Calculated properties

DFT (PBEsol) predicts that Nb2RuCu [P4/mmm] (-2% uniaxial strain along [001]) has an average volume per atom of 15.1 Å³/atom. DFT (PBEsol) gives Pt4ZrY [F-43m] (at p = 15 GPa) an average volume per atom of 16.6 Å³/atom. Measurements on VBO3 (R-3c) find a volume of 8.64 Å³/atom (diffraction). DFT (PBEsol) predicts that calcite-type vanadium(III) borate has an average volume per atom of 8.8 Å³/atom. DFT (PBE) predicts that Pt3PdGe4 [Pm] has an average volume per atom of 16.8 Å³/atom. PET-MAD-S 1.6+D3(BJ) (machine-learned potential) predicts that Sb4S3Se3 [P2_1/m] has an average volume per atom of 26.2 Å³/atom. DFT (PBE) gives SrAs2O6 [P-31m] an average volume per atom of 13.1 Å³/atom. r2SCAN+D4 predicts that ZnMg2O3 [P-3m1] (+1.6% axial strain in the [0001] direction) has an average volume per atom of 9.5 Å³/atom. r2SCAN+D3(BJ) gives tungsten triselenide [P4/ncc] an average volume per atom of 28.6 Å³/atom. PET-OMAD-S (machine-learned potential) gives Zn7MgO8 [P3m1] (-2% isotropic strain within the (0001) plane) an average volume per atom of 11.6 Å³/atom. rVV10 gives RuNb3CN2 [I4mm] (at p = 6 GPa) an average volume per atom of 11.9 Å³/atom. In the lab, unstrained Ti2LiO4 (Fd-3m) shows a volume of 10.55 Å³/atom (diffraction). PET-MAD-S 1.6 (machine-learned potential) predicts that spinel Ti2LiO4 (+4.5% isotropic strain within the (001) plane) has an average volume per atom of 10.9 Å³/atom. As measured, unstrained Co3Sn2S2 (R-3m) has a volume of 15.54 Å³/atom (diffraction). MACE-MPA-0 (machine-learned potential) gives Co3Sn2S2 [R-3m] (+0.5% biaxial strain in the (0001) plane) an average volume per atom of 15.6 Å³/atom. PET-OMat-S (machine-learned potential) predicts that TaHfC2 [P-4m2] (+1% isotropic strain within the (100) plane) has an average volume per atom of 15.1 Å³/atom. DFT (PBE) predicts that NiRuGe2 [P2_1] (+1% isotropic strain within the (010) plane) has an average volume per atom of 13.9 Å³/atom. r2SCAN meta-GGA gives Hg2Cd3S3Se2 [R3m] an average volume per atom of 27.0 Å³/atom. In the lab, MgPd (Pm-3m) shows a volume of 15.78 Å³/atom (diffraction). r2SCAN meta-GGA predicts that MgPd [R-3m] has an average volume per atom of 16.4 Å³/atom.